{"formula": "Y₃ScIn₄N₈", "sg": "#8", "case": "Oᵢ⁰ defect, 32-atom cell, μi = μi(pure element)", "xc": "MACE-MPA-0 (machine-learned potential)", "formation energy E_f [eV]": -0.01}
{"formula": "Zr₄InGeN₂", "sg": "#187", "case": "Nᵢ⁰ defect, supercell size: 32 atoms", "xc": "PBEsol", "N(E) within ~0.4 eV of EF [states/eV per atom]": 0.412}
{"formula": "Hf₅Ru₄In", "sg": "#123", "case": "(101) surface plane, 9.4 Å thin film", "xc": "MS-PBEl", "remark": "doubtful: it includes the strain energy of another functional's geometry", "surface energy γ [J/m²]": 2.47}
{"formula": "NiAgCu2In2", "sg": "P3m1", "xc": "HSEsol", "N(E) within ~0.4 eV of EF [states/eV per atom]": 0.257}
{"formula": "A15 Mo₃Pt", "xc": "PBEsol", "N(E) within ~0.4 eV of EF [states/eV per atom]": 1.004}
{"formula": "Sc₅SiS₅", "sg": "#12", "case": "Lu_Sc defect (site 1 of 3), 1/20 substitution", "xc": "r²SCAN", "unit-cell edge length a [Å]": 11.80, "b lattice parameter [Å]": 5.263, "length of lattice vector c [Å]": 7.428, "average distance from the dopant site to its 6 nearest neighbors [Å]": 2.680, "relative change in volume per atom [%]": 0.642}
{"formula": "Fe2Ir9Rh", "sg": "P4/mmm", "case": "neutral Ir-on-Fe antisite, 48-atom cell, from the pure elements", "xc": "r²SCAN", "remark": "doubtful: the cell may not be fully relaxed", "formation energy E_f [eV]": 0.21}
{"formula": "Rh₃P₂", "sg": "#21", "case": "S_P defect, 1/12 substitution", "xc": "HISS", "N(E) within ~0.4 eV of EF [states/eV per atom]": 0.291}
{"formula": "In2GaSb3", "sg": "C2/m", "xc": "PBEsol", "mean atomic volume [Å³ per atom]": 26.0}
{"formula": "Zr₄PtCu", "sg": "#123", "case": "Pt_Zr⁰ defect (14-fold site), supercell size: 24 atoms", "xc": "optB88-vdW", "N(E) within ~0.4 eV of EF [states/eV per atom]": 0.821}
{"formula": "CsRb₄I₅", "sg": "#71", "xc": "r²SCAN", "me* [m0]": 0.35}
{"formula": "BaSn₂Te₃", "sg": "#15", "case": "(001) surface plane, 8.7 Å thin film", "xc": "r²SCAN", "CBM depth below vacuum [eV]": 3.29}
{"formula": "Ag₃Cu₂NiSn₂", "sg": "#115", "case": "Au_Ni defect, 1/4 substitution", "xc": "r²SCAN", "N(E) within ~0.4 eV of EF [states/eV per atom]": 0.323}
{"formula": "CaZnO₂", "sg": "#62", "case": "(001) surface plane, 5.3 Å thin film", "xc": "HSE06", "calculated lowest direct band-gap energy E_dir [eV]": 4.070}
{"formula": "ZnSe", "sg": "C2", "xc": "PET-OMat-S+D3(BJ) (machine-learned potential)", "mean atomic volume [Å³ per atom]": 20.4, "experiment": "ZnSe (F-43m): volume 22.76 Å³/atom (diffraction)"}
{"formula": "SrLa₄Se₅", "sg": "#139", "xc": "PET-OMat-S (machine-learned potential)", "bulk modulus K [GPa]": 61}
{"formula": "SrMg₂Ti₂O₇", "sg": "#44", "case": "V_O⁰ defect (next to 1 Mg and 2 Ti), supercell size: 24 atoms", "xc": "DD-r2SCANH", "remark": "doubtful: the moment doesn't fit the electron count, so bands are partly filled on this k-mesh", "calculated width of the largest electronic gap close to EF [eV]": 2.457, "calculated ε(lowest unoccupied) − ε(highest occupied) [eV]": 0.000, "net spin magnetic moment per cell [μB]": 1.5, "maximum local spin moment [μB]": 0.347}
{"formula": "BaZn₂Sb₂", "sg": "#62", "case": "(010) surface plane, 4.5 Å thin film", "xc": "HSE06", "calculated bandgap [eV]": 1.50}
{"formula": "pyrite iridium disulphide", "xc": "HSE06", "N(E) within ~0.4 eV of EF [states/eV per atom]": 0.589}
{"formula": "Pt₂Au₂Cu₃", "sg": "#2", "case": "(010) surface plane, 10.7 Å thin film", "xc": "r²SCAN", "N(E) within ~0.2 eV of EF [states/eV per atom]": 0.400}
{"formula": "MgZnSe2", "sg": "Pmn21", "case": "(100) surface, 10.2 Å film", "xc": "HLE17", "valence band maximum below the vacuum level [eV]": 7.37}
{"formula": "RuCoAg₂", "sg": "#164", "xc": "r²SCAN", "unit-cell edge length a [Å]": 2.730, "length of lattice vector c [Å]": 18.47}
{"formula": "Ti₄WIn₃", "sg": "#123", "case": "V_In⁰ defect (13-fold site), supercell size: 32 atoms", "xc": "r²SCAN", "N(E) within ~0.4 eV of EF [states/eV per atom]": 0.729}
{"formula": "Rh₃IrGe₄", "sg": "#6", "case": "Cᵢ⁰ defect, 32-atom cell, μi = μi(pure element)", "xc": "HSE06", "remark": "doubtful: it includes the strain energy of another functional's geometry", "formation energy E_f [eV]": 1.61}
{"formula": "Ti₂GeSi₃", "sg": "#25", "case": "(110) surface plane, 6.7 Å thin film", "xc": "optPBE-vdW", "N(E) within ~0.2 eV of EF [states/eV per atom]": 0.626}
{"formula": "SrCa₂Au₃", "sg": "#123", "case": "(101) surface plane, 3.4 Å thin film", "xc": "rev-vdW-DF2", "work function [eV]": 3.19}
{"formula": "Hf₄S₃Se₅", "sg": "#6", "xc": "HSEsol", "calculated width of the largest electronic gap close to EF [eV]": 1.150, "calculated ε(lowest unoccupied) − ε(highest occupied) [eV]": 1.150}
{"formula": "YAuIn", "sg": "#189", "case": "(101̄0) surface plane, 19.8 Å thin film", "xc": "PBEsol", "surface energy γ [J/m²]": 1.43}
{"formula": "HfZrAg", "sg": "#129", "case": "V_Zr⁰ defect, 24-atom cell, μi = μi(pure element)", "xc": "HSE06", "remark": "doubtful: it includes the strain energy of another functional's geometry", "formation energy E_f [eV]": 2.56}
{"formula": "Ti₂GeN", "sg": "#166", "xc": "PBEsol", "second-order elastic constant C13 [GPa]": 121.3, "second-order elastic constant C33 [GPa]": 296.5, "second-order elastic constant C44 [GPa]": 42.24, "Poisson's ratio (Voigt–Reuss–Hill average)": 0.358, "aggregate compressional wave velocity VP [km/s]": 6.415, "polycrystalline shear wave velocity [km/s]": 3.013}
{"formula": "B₂NP", "sg": "#160", "case": "(112̄0) surface plane, 7.3 Å thin film", "xc": "r²SCAN", "⟨dNN⟩ [Å]": 1.664, "film thickness (nucleus to nucleus) [Å]": 6.834, "closest atom–atom distance [Å]": 1.446}
{"formula": "MgLa2Pt3Sn4", "sg": "C222", "xc": "r²SCAN", "N(E) within ~0.4 eV of EF [states/eV per atom]": 0.371}